DFT results

Crystal & Space group & Case & expt. & Method & Remark & Result \\
\hline
GeSb2S4 & - & freestanding sheet, in-plane uniaxial ε = -1.2%, ⊥ shortest lattice translation & - & DFT (LDA) & doubtful & ionization potential 5.28 eV \\
MgZn2HgSe4 & Pmm2 & -1% biaxial strain in the (001) plane & - & DFT-PBE & - & strain energy 1.014 meV per atom; mean in-plane stress (negative in compression) -0.575 GPa \\
InGaAlP3 & Imm2 & -1.5% biaxial strain in the (001) plane & - & PBE0@PBE & - & calculated smallest direct gap 2.862 eV \\
wurtzite cadmium(II) telluride & - & +1% axial strain in the [1-100] direction & unstrained CdTe (F-43m): highest zone-centre phonon 141 cm⁻¹ (Raman scattering) & DFT-PBEsol & without LO-TO splitting & highest phonon wavenumber at q = 0 (without LO–TO splitting) 145 cm⁻¹ \\